DFT results

CoPtAgCu [Pmm2]; HSE12s; net spin moment 0.70 μB per atom
KTlO [C2/m], [100] axis strained by +1.6%, remaining dimensions unchanged; PBEsol; harmonic mean of the directional hole effective masses 1.540 m0
UAu2 [Cmmm]; r2SCAN; average volume per atom 20.7 A^3/atom [lab value: UAu2 (P-3m1): volume 20.30 Å³/atom (diffraction)]
CrVCo4Al2 [R-3m]; PBEsol; net spin moment 0.62 μB per atom
Rb4IrS4 [C2/m]; vdW-DF-cx (remark: not the ground state; doubtful: it includes the strain energy of another functional's geometry); ΔHf -0.94 eV atom⁻¹
V5Mo3 [P4/mmm], uniaxial strain ε = +2.4% along [001]; optB86b-vdW; DOS within ~0.2 eV of EF 1.047 states/eV per atom
ZnSe [P63/mmc]; PBEsol; average volume per atom 18.5 A^3/atom [lab value: ZnSe (F-43m): volume 22.76 Å³/atom (diffraction)]
ZnCdHg4S2Se4 [Cm], +3% isotropic strain within the (100) plane; PET-MAD-S 1.6 (machine-learned potential); average volume per atom 27.8 A^3/atom
ZrNbGaC [P-6m2], P-6m2 ordering, 0% unlike pairs; SG4; DOS within ~0.4 eV of EF 0.403 states/eV per atom
PuCu2Si2 [I4/mmm]; MACE-MPA-0 (machine-learned potential); ΔHf -0.45 eV atom⁻¹
Mn3Sn [P63/mmc], +3.6% shear strain between [0001] and [1-100]; HISS; net spin moment 2.79 μB per atom
RbCl2 [I4/mmm], (110) in-plane biaxial strain of +3%, no out-of-plane cell relaxation; r2SCAN (remark: doubtful: two programs disagree under PBEsol); harmonic mean of the directional hole effective masses 1.447 m0
Heusler NbCo2Al, uniaxial strain ε = -1% along [001]; PBEsol; net spin moment 0.50 μB per atom [lab value: unstrained NbCo2Al (Fm-3m): saturation moment per atom 0.338 μB (at 4.2 or 5 K)]
Al2SeS [P2/m]; GW (G₀W₀@r2SCAN); calculated minimum vertical band gap 2.976 eV
bcc Fe, +3% isotropic strain within the (110) plane; PBEsol; density 8.283 g/cc; mean nearest-neighbour distance 2.400 Å; shortest Fe nearest-neighbour distance 2.400 Å; maximum first-shell bond length around iron 2.484 Å; strain perpendicular to the (110) plane -2.244 % [lab value: unstrained Fe (Im-3m): density 7.8 g/cm³ (99.98% pure)]
LiO2Br [P42/ncm], (001) in-plane biaxial strain of +2.4%, no out-of-plane cell relaxation; rev-vdW-DF2; total energy per atom referenced to zero strain 2.615 meV/atom; average of the two in-plane principal stresses (tension taken as positive) 1.526 GPa